We ran PBEsol on trigonal InGaP2 [P3m1] (-1.5% biaxial strain in the (0001) plane) and found that its volume is 22 A^3/atom.

We ran HISS on tetragonal Hf2FeNi9 [P4/mmm] and found that its total magnetic moment per atom is 0.5 μ_B/atom.

We ran PBEsol on tetragonal NaAuC2 [P4/mmm] (+2% biaxial strain in the (001) plane) and found that its volume is 19 A^3/atom.

When orthorhombic Ti5Co6Cu [Immm] (+3% uniaxial strain along [001]) is calculated with PBEsol, the volume is 12 A^3/atom.

We ran HSE12s on triclinic C12H12As2S2 [P-1] (at 3 GPa) and found that its computed electronic band gap is 2.0 eV.

We ran MACE-MPA-0 (machine-learned potential) on trigonal BaNbN2O8 [P-3m1] and found that its volume is 14 A^3/atom.

We ran PBEsol on monoclinic Ni5AuCu4Bi2 [Cm] and found that its crystallographic density Dx is 11.89 g/cc, its mean nearest-neighbour distance is 2.541 Å, its cell parameter a is 14.31 Å, its unit-cell parameter b is 4.345 Å, its c is 5.682 Å and its angle β between the conventional lattice vectors a and c is 113.2 deg.

When cubic Ca6TaSO7 [F-43m] is calculated with r²SCAN, the E_form is -2.9 eV/atom.

When monoclinic zinc tantalate (ZnTa2O6) [C2] is calculated with PBEsol, the volume is 12 A^3/atom. In experiments on ZnTa2O6 (Pbcn), the volume is 11.32 Å³/atom (diffraction).

When tetragonal LuLi4 [I4/m] is calculated with PBEsol, the D(E) averaged from about 0.2 eV below to about 0.2 eV above EF is 0.631 states/eV per atom, the polycrystalline shear modulus in the Voigt-Reuss-Hill approximation is 10.27 GPa, the E_Hill is 26.41 GPa, the C11 is 36.01 GPa, the C12 is 8.22 GPa and the C13 is 15.38 GPa.

We ran PBEsol on tetragonal MnIrPt6 [I4/mmm] (-1.2% biaxial strain in the (001) plane) and found that its D(E) averaged from about 0.4 eV below to about 0.4 eV above EF is 1.045 states/eV per atom, its maximum local spin moment is 3.905 μB, its strain energy Es is 4.941 meV atom⁻¹ and its mean in-plane stress (negative in compression) is -4.542 GPa.

We ran M06-SX on hexagonal sodium carbonate (-0.5% biaxial strain in the (0001) plane) and found that its computed electronic band gap is 5.3 eV.

We ran SevenNet-l3i5 (machine-learned potential) on MgSb2 [Cmce] and found that its E_form is -0.1 eV/atom.

When tetragonal ZrRh8 [I4/mmm] is calculated with GFN1-xTB (tight binding), the bulk modulus B is 161 GPa.

We ran r2SCAN+rVV10 on TlGaSTe [P3m1] and found that its D(E) averaged from about 0.2 eV below to about 0.2 eV above EF is 0.084 states/eV per atom.

We ran r2SCAN+D3(BJ) on rhombohedral ZrTiSe2H2Br2 [R3m] (-0.75% biaxial strain in the (0001) plane) and found that its volume is 18 A^3/atom.

When cubic Cr2AgSe4 [Fd-3m] (spins parallel) is calculated with HSE06, the total magnetic moment per atom is 0.8 μ_B/atom.

We ran OFR2 on rhombohedral Fe3CoSi4 [R3] (+3.6% biaxial strain in the (0001) plane, other dimensions held) and found that its D(E) averaged from about 0.2 eV below to about 0.2 eV above EF is 0.535 states/eV per atom, its spin polarization near the Fermi level is -64.88 % and its maximum local spin moment is 1.042 μB.

When rhombohedral ScCuO2 is calculated with DD-PBE0, the computed smallest direct gap is 3.684 eV. As measured, ScCuO2 (R-3m) has an optical gap of 3.88 eV (3-layer polytype, powder, UV-vis absorption spectra).

We ran PET-MAD-S 1.6 (machine-learned potential) on tetragonal MgLaAgSi2 [I-4m2] and found that its lowest optical-branch frequency at the BZ center (negative for an imaginary mode) is 85.70 cm-1.

When MgTi2Ga [I-4m2] is calculated with MACE-MPA-0 (machine-learned potential), the E_form is -0.1 eV/atom.

We ran r2SCAN-L on hexagonal aluminum antimonide (AlSb) [P6_3/mmc] and found that its computed electronic band gap is 0.0 eV. When AlSb (phase not stated) is measured, the band gap is 1.6 eV (indirect, conduction minimum near X).

When monoclinic Ba2Zn2Pb [C2/c] is calculated with HSE06, the D(E) averaged from about 0.2 eV below to about 0.2 eV above EF is 0.528 states/eV per atom.

When TaNiP [Pnma] is calculated with PBEsol, the D(E) averaged from about 0.4 eV below to about 0.4 eV above EF is 0.345 states/eV per atom.

When orthorhombic MgGa2SnN4 [Pmm2] (-2.4% uniaxial strain along [010]) is calculated with HSE06, the longest Ga bond length in the first coordination shell is 2.042 Å and the average strain perpendicular to the loading direction is 0.610 %.

We ran PBEsol on tetragonal Ag4SnSb [P4mm] and found that its D(E) averaged from about 0.2 eV below to about 0.2 eV above EF is 0.284 states/eV per atom, its polycrystalline shear modulus in the Voigt-Reuss-Hill approximation is 14.00 GPa, its E_Hill is 39.91 GPa, its C11 is 110.2 GPa, its C12 is 73.19 GPa and its C13 is 72.98 GPa.

We ran PBEsol on CsMoTeO6 [P312] and found that its E_form is -1.7 eV/atom.

When tetragonal Sr2FePbO6 [I4/m] is calculated with CHGNet 0.3.0 (machine-learned potential) (remark: not the ground state), the lowest optical-branch frequency at the BZ center (negative for an imaginary mode) is -82.31 cm-1.

When Nb4Mn4Ni4Tl3Ga [P-43m] is calculated with TM (remark: not the ground state), the total magnetic moment per atom is 0.5 μ_B/atom.

We ran r²SCAN on rhombohedral KPrS2 [R-3m] (+0.8% biaxial strain in the (0001) plane) and found that its total magnetic moment per atom is 0.5 μ_B/atom.

We ran EAM (force field) on tetragonal Ti3Mo5 [P4/mmm] and found that its C44 is 103.0 GPa, its ν (Hill average) is 0.293, its vL (polycrystal) is 6.315 km/s, its polycrystalline transverse sound velocity is 3.416 km/s and its θD from elastic constants is 449.0 K.

When orthorhombic Zr3Ni3Al2Ga [Amm2] (on the lattice of Zr3Pt3Al2Ga) is calculated with PBEsol+DMFT, the max. long-lived d moment (PM state) is 0.073 μB, the highest instantaneous on-site magnetic moment of the d electrons is 1.057 μB and the m*/m_band is 1.113.